| compound | space group | theory | remark | bulk modulus [GPa] | measured |
|---|---|---|---|---|---|
| Pd6AuCu | P4/mmm | MACE-MPA-0 (machine-learned potential) | - | 151 | - |
| MgTi3Cu4 | R-3m | SevenNet-0 (machine-learned potential) | - | 100 | - |
| ordered HfSe0.75S0.25 | C2 | PBEsol | - | 147 | - |
| HfAu4Zn | C2/m | PBEsol | - | 158 | - |
| CsCuSe | Cmcm | PET-MAD-S 1.6+D3(BJ) (machine-learned potential) | - | 16 | - |
| Zr6RuRh | I4/mmm | PET-MAD-S 1.6 (machine-learned potential) | - | 99 | - |
| CdS (cadmium sulfide) | R3m | PET-OMat-S (machine-learned potential) | - | 53 | CdS (hexagonal, P63mc): bulk modulus = 61.4 GPa (single crystal, 293 K, Reuss value from single-crystal elastic constants) |
| NbNiMo4 | Cmmm | r2SCAN | - | 229 | - |
| Ti5Cd3 | Cmmm | r2SCAN | - | 105 | - |
| Cd2HgS2Te | Cm | PET-OMat-S (machine-learned potential) | - | 44 | - |
| Y3PdAg2 | P4/mmm | r2SCAN | - | 79 | - |
| Mg2CdZn2Se5 | I-4m2 | PET-OMat-S (machine-learned potential) | - | 48 | - |
| ordered Hf0.5Ti0.5O2 | Cmmm | r2SCAN | - | 236 | Hf0.5Ti0.5O2 (columbite-type (alpha-PbO2), disordered cations, Pbcn): bulk modulus = 147 GPa (ceramic, 300 K, high-pressure x-ray diffraction) |
| SrMg2Cd6 | Immm | MACE-MPA-0 (machine-learned potential) | - | 32 | - |
| TiGeO4 | I-4m2 | SevenNet-l3i5+D3(BJ) (machine-learned potential) | - | 181 | - |
| HfCo3Si4 | Pm | PET-OMat-S (machine-learned potential) | doubtful: it relaxed to a cell whose proportions differ from the given one's by over 8% | 159 | - |
| CaCo2Sn2 | I4/mmm | PET-OMat-S (machine-learned potential) | - | 73 | - |
| Nb2ZnAl3 | R-3m | r2SCAN | - | 154 | - |
| Ba2SrAlO | P4/mmm | LDA | - | 44 | - |
| TiCrAlC | P-3m1 | PET-OMat-S (machine-learned potential) | - | 142 | - |
| MgHg3Se3Te | Amm2 | PET-OMat-S (machine-learned potential) | - | 39 | - |
| ordered Sn0.375Ge0.625Te | Cm | PET-MAD-S 1.6 (machine-learned potential) | - | 27 | - |
| Ti2CrPt | Ama2 | MACE-MPA-0 (machine-learned potential) | not the ground state | 162 | - |
| InGa3Al3P7 | R3m | r2SCAN | - | 85 | - |